Simulation summary

Crystal, Space group, Case, Method, Result, experimental value
CuLi₂Sb, "Fm3̄m, no. 225", constrained to the NaLi₂Sb lattice, HSEsol, largest spin moment on one atom 0.000 μB, -
Ni₃Sn, "Fm3̄m, no. 225", -, LDA, formation energy -0.19 eV per atom, "Ni3Sn (MgCd3 type, P63/mmc): formation enthalpy = -24.6 kcal/mol (298 K)"
filled skutterudite LaFe₄P₁₂, -, -2.4% uniaxial deformation along [111], PBE, volume 14.0 Å³ per atom, unstrained LaFe4P12 (Im-3): volume = 14.13 Å³/atom (diffraction)
siderite (FeCO₃), "R3̄c, no. 167", biaxially strained by +1.6% in the (0001) plane, PBE, "density of states within about 0.2 eV of the Fermi level 0.891 states/eV per atom; spin polarisation near the Fermi level -100 %; largest spin moment on one atom 3.653 μB; energy relative to the unstrained cell 3.426 meV/atom; mean in-plane stress, positive in tension 3.667 GPa", "unstrained FeCO3 (calcite type, R-3c): ordered moment = 5 μB (for Fe, neutron diffraction)"